DFT (PBE) gives YTe (P-6m2) a cell volume per atom of 29.6 Å3/atom. In the lab, YTe (Fm-3m) shows a volume of 28.57 Å³/atom (diffraction).
DFT-LDA gives ferroelectric LiTaO3 (#161) ((11-20) in-plane biaxial strain of -2.4%) a calculated smallest direct gap of 3.864 eV. In experiments on unstrained LiTaO3 (R3c), the smallest direct gap is 4.9 eV (298 K).
DFT (PBE) gives NaMgBO3 (#15) a low-frequency dielectric constant of 8.7.
SevenNet-0 (machine-learned potential) predicts that FeI3 (#193) (remark: doubtful: it includes the strain energy of another functional's geometry) has an E_f of -0.21 eV per atom.
SevenNet-0 (machine-learned potential) predicts that PtPdSi2 (#31) (uniaxially strained by +1.2% along [100]) has a cell volume per atom of 15.3 Å3/atom.
SevenNet-0 (machine-learned potential) predicts that ordered Zr0.5Ti0.5N (#166) ((0001) in-plane biaxial strain of -1.2%) has a strain energy Es of 3.095 meV/atom and an average in-plane stress (tensile positive) of -3.805 GPa.
BLYP gives MgO (P42/mnm) (remark: without LO-TO splitting) a highest optical phonon frequency at Γ of 597 cm^-1. In experiments on MgO (rocksalt, Fm-3m), the highest zone-centre phonon is 396 cm⁻¹ (single crystal, 300 K, infrared spectroscopic ellipsometry).
MS2 gives cubic perovskite PbSnO3 (#221) (9 GPa) an average electron effective mass of 0.28 m_e.
DFT (PBE) gives Ni2AgSn (#225) ((111) in-plane biaxial strain of +1.6%) a N(EF) of 0.603 states/eV per atom, an avg. Fermi velocity vF of 5.930 10⁵ m/s, a strain energy Es of 5.450 meV/atom and an average in-plane stress (tensile positive) of 3.687 GPa.
SevenNet-0 (machine-learned potential) predicts that AgPt3Au2 (#5) ((001) in-plane biaxial strain of +0.8%) has a cell volume per atom of 16.9 Å3/atom.
rigid-ion Morse (force field) gives NiZrO3 (#148) a Hill shear modulus of 64.77 GPa, a polycrystalline Young's modulus (Hill) of 171.4 GPa, a polycrystalline Poisson's ratio ν (Hill average) of 0.323, a longitudinal acoustic velocity (polycrystalline average) of 6.659 km s⁻¹, an aggregate shear-wave velocity VS of 3.403 km s⁻¹ and a Debye temperature ΘD from the average sound velocity of 499.2 K.
DFT (r2SCAN) predicts that GaAl2Sb3 (#156) has a calculated energy gap of 0.88 eV.
DFT-LDA gives a two-dimensional (2D) nanosheet of MoS2 (uniaxial strain of +0.8% in the sheet plane, transverse to the shortest primitive vector) an E_vac − E_CBM of 4.28 eV.
r²SCAN+D3(BJ) predicts that In4Ga4SSe7 (P3m1) has a cell volume per atom of 26.6 Å3/atom.
revTPSS predicts that TaOsMgZn (#99) (8 GPa) has a calculated energy gap of 0.00 eV.
RPBE predicts that K2OsI5Br (#107) has a cell volume per atom of 43.3 Å3/atom.
DFT (PBE) gives cubic Laves phase TaCo2 an electronic density of states near the Fermi level (within about 0.2 eV) of 1.378 states/eV per atom, a spin polarization near EF of -24.17 % and a maximum site-projected spin moment of 0.404 μ_B.
PET-MAD-S 1.6 (machine-learned potential) gives Ba2ZrTiO6 (#25) (+1.5% uniaxial deformation along [001], cell otherwise fixed) a strain energy Es of 1.985 meV/atom and a longitudinal stress in uniaxial tension (+) or compression (−) of 2.903 GPa.
MS2 predicts that rhombohedral BiFeO3 (#161) has a maximum site-projected spin moment of 2.147 μ_B. Measurements on BiFeO3 (R3c) find an ordered moment of 4.11 μB (rhombohedrally distorted perovskite, single crystal, for Fe).
DFT (PBEsol) gives RuPt (#166) ((0001) in-plane biaxial strain of +1%) a calculated energy gap of 0.00 eV.
DFT (PBE) predicts that Ag5PdSn2 (Pmm2) (remark: without LO-TO splitting) has a highest optical phonon frequency at Γ of 155 cm^-1.
DFT (PBEsol) gives ordered Ga0.5Al0.5N (#10) a ρ of 4.426 g/cm^3, an average distance from each atom to its closest neighbor of 1.737 angstrom, an a-axis lattice constant of 5.380 angstrom, a unit-cell edge length b of 3.108 angstrom, a c of 5.878 angstrom and an angle between the a and c axes of the conventional cell of 107.8 deg.
DFT (r2SCAN) predicts that SnGeSSe (R3m) has an average electron effective mass of 0.26 m_e.
DFT (PBE) gives BaSrTi2O6 (P4/mmm) (at 3 GPa) an average electron effective mass of 0.58 m_e.